[r²SCAN] monoclinic SnGeSiS6 [Cc]: energy of formation = -0.5 eV/atom
[MACE-MPA-0 (machine-learned potential)] SrTi2HfO6 [R32]: energy of formation = -3.1 eV/atom
[PBEsol] monoclinic Sn3GeSi2N8 [Pm] (remark: doubtful): energy of formation = -0.3 eV/atom
[MACE-MPA-0 (machine-learned potential)] rhombohedral Nb2LiNaO6 [R3]: energy of formation = -2.6 eV/atom
[PBE+D3] rhombohedral Zn2CdMg2O5 [R3m] (remark: doubtful: it includes the strain energy of another functional's geometry): energy of formation = -1.8 eV/atom
[PBE] cubic HfSiO4 [F-43m]: energy of formation = -3.1 eV/atom; vs expt.: HfSiO4 (I41/amd): formation enthalpy -2050 kJ/mol (powder, 298 K, drop solution calorimetry)
[PET-MAD-S 1.6 (machine-learned potential)] Pb3Sn [P-4m2]: energy of formation = 0.1 eV/atom
[PBE+D3(BJ)] rhombohedral Ga4PAsSb2 [R3m] (remark: doubtful: it includes the strain energy of another functional's geometry): energy of formation = -0.2 eV/atom
[PBEsol] tetragonal GeBiGaSe4 [I-4m2]: energy of formation = -0.2 eV/atom
[SevenNet-l3i5 (machine-learned potential)] Ir2PtRuSi4 [Pm]: energy of formation = -0.7 eV/atom
[PBE] orthorhombic VCrSe4 [Imma]: energy of formation = -0.5 eV/atom
[PBE] tetragonal GaIn2V [P4_2/mnm]: energy of formation = 0.0 eV/atom
[MACE-MPA-0 (machine-learned potential)] orthorhombic ZnBe3O4 [Amm2]: energy of formation = -2.4 eV/atom
[PET-OMat-S (machine-learned potential)] Ti3Ga [I4/mmm]: energy of formation = -0.3 eV/atom
[PBE+D3(BJ)] MoReS2Se2 [P3m1]: energy of formation = -0.6 eV/atom
[PBEsol] orthorhombic VZrSi2 [Immm]: energy of formation = -0.4 eV/atom
[r²SCAN+D3(BJ)] defect chalcopyrite Ga2ZnS4: energy of formation = -0.9 eV/atom
[PBEsol] Na2CoNiO4 [P-3m1] (remark: doubtful: it includes the strain energy of another functional's geometry): energy of formation = -1.4 eV/atom
[r²SCAN] monoclinic Nb3TaP4 [Cc], ordered, space group Cc, 38% unlike pairs: energy of formation = -1.1 eV/atom
[r²SCAN+D3(BJ)] trigonal Zn6S3SeTe2 [P3m1] (remark: doubtful: it includes the strain energy of another functional's geometry): energy of formation = -0.7 eV/atom
[PW91] trigonal CuCo2Ti [P3m1] (remark: doubtful: it includes the strain energy of another functional's geometry): energy of formation = 0.1 eV/atom
[PBE] trigonal In4PAs3 [P3m1]: energy of formation = -0.2 eV/atom
[PET-OMat-S (machine-learned potential)] tetragonal AlTlHfAs2 [P-4m2]: energy of formation = -0.2 eV/atom
[r²SCAN+rVV10] rhombohedral TaSe2 [R-3m] (remark: doubtful: it includes the strain energy of another functional's geometry): energy of formation = -0.9 eV/atom
[LAK] cubic PdSb [Fm-3m]: energy of formation = -0.1 eV/atom
[rVV10] trigonal Si4C3Ge [P3m1]: energy of formation = 0.1 eV/atom
[PBEsol] Li2Ta2P3Cl3 [Amm2]: energy of formation = -0.7 eV/atom
[AM05] GeSb2Se4 [I-4m2]: energy of formation = -0.2 eV/atom
[PBE+D3(BJ)] trigonal GeSi5C6 [P31m]: energy of formation = -0.2 eV/atom
[LDA] rhombohedral Cu3YS3 [R-3] (remark: doubtful: it includes the strain energy of another functional's geometry): energy of formation = -1.0 eV/atom
[PET-MAD-S 1.6 (machine-learned potential)] rhombohedral Cd2SnPb2Te5 [R3m]: energy of formation = -0.4 eV/atom
[rev-vdW-DF2] SnBiSbS4 [R3m]: energy of formation = -0.4 eV/atom